Simulation summary

MoTiS4 (space group #187), -0.5% [1-100] uniaxial strain by rev-vdW-DF2 (remark: doubtful) -> average DOS within approximately ±0.2 eV of the Fermi level 0.184 states/eV per atom
SrGe2O5 (space group #2) by DFT-PBEsol -> average electron effective mass 0.33 m_0
GaSb by WC -> mean atomic volume 29 Å^3/atom
alpha-SnSe (space group Pnma) by PBE0@PBE -> computed bandgap 1.6 eV; vs measured: band gap = 0.9 eV (orthorhombic)
ordered W0.75Mo0.25O3 (space group #107) by revPBE (remark: doubtful: it includes the strain energy of another functional's geometry) -> formation energy -1.9 eV atom⁻¹
CoIrSi2 (space group #4), (001) in-plane biaxial strain of +0.5% by DFT-PBEsol -> strain energy 0.569 meV per atom, average in-plane stress (tensile positive) 1.569 GPa
2H ε-GaSe by revPBE+D3 -> computed direct gap Eg,dir 0.593 eV; vs measured: smallest direct gap = 2.02 eV (2H epsilon layered hexagonal, 300 K, optical absorption)
Hf3Nb2CN4 (space group R-3m), +3.6% shear strain between [1-100] and [0001] by DFT-PBEsol -> average DOS within approximately ±0.2 eV of the Fermi level 0.341 states/eV per atom, strain energy 9.903 meV per atom, τ_shear 7.934 GPa
Ag2GaAlO4 (space group P-6m2), +0.8% biaxial strain in the (10-10) plane by PET-OMat-S (machine-learned potential) -> mean atomic volume 12 Å^3/atom
Zr2SrBaO6 (space group #38) by SevenNet-l3i5+D3(BJ) (machine-learned potential) -> mean atomic volume 15 Å^3/atom
wurtzite GaAs (space group P63mc), at 1 GPa by bond-order (force field) -> mean atomic volume 22 Å^3/atom; vs measured: GaAs (F-43m) at ambient pressure: volume = 22.59 Å³/atom (diffraction)
cubic TiC by DFT-PBE -> bulk modulus 250 GPa; vs measured: bulk modulus = 240 GPa
LaAlTe3 (space group I-4m2) by DFT-HSE06 -> computed bandgap 0.0 eV
MoSSe, atomically thin sheet, under an in-plane biaxial strain of +3% by DFT-r2SCAN (remark: doubtful) -> CBM depth below vacuum 4.3 eV
Pb4SSeTe2 (space group P2/m), +5.4% shear strain between [100] and [010] by DFT-PBE -> strain energy 7.642 meV per atom, τ_shear 1.423 GPa
ZrSe2, sheet by PBE+rVV10L -> computed direct gap Eg,dir 1.115 eV
BiLiF6 (space group #148) by DFT-PBEsol -> bulk modulus 16 GPa
Cu2AgNi (space group #99) by DFT-PBE -> ρλ product along [001] 9.969 10⁻¹⁶ Ω m²
NiPtNb (space group #44) by DFT (LDA) (remark: without LO-TO splitting) -> highest optical phonon frequency at Γ 231 cm⁻¹
TiSiC2 (space group P3m1), +1.5% biaxial strain in the (0001) plane by DFT (LDA) -> average electron effective mass 0.85 m_0
ordered Si0.5Ge0.5 (space group #8) by HSE06@PBE -> computed direct gap Eg,dir 1.394 eV
TiHfPbCaO6 (space group #6), under 6 GPa pressure by DFT-r2SCAN (remark: doubtful: the cells may differ in a second way, such as a distortion that only some of them made, so their differences needn't come from the stated change) -> orientationally averaged effective hole mass (harmonic average) 0.933 m_0
TiZr2HfSe8 (space group #160), under 4 GPa pressure by SCAN (remark: doubtful: the average over energy may be far from the value at the Fermi level itself, and can even change the other way) -> average DOS within approximately ±0.4 eV of the Fermi level 0.346 states/eV per atom
ZrSiO4 (space group #65) by GW (G0W0@LDA) -> computed bandgap 3.4 eV; vs measured: ZrSiO4 (phase not stated): band gap = 6.5 eV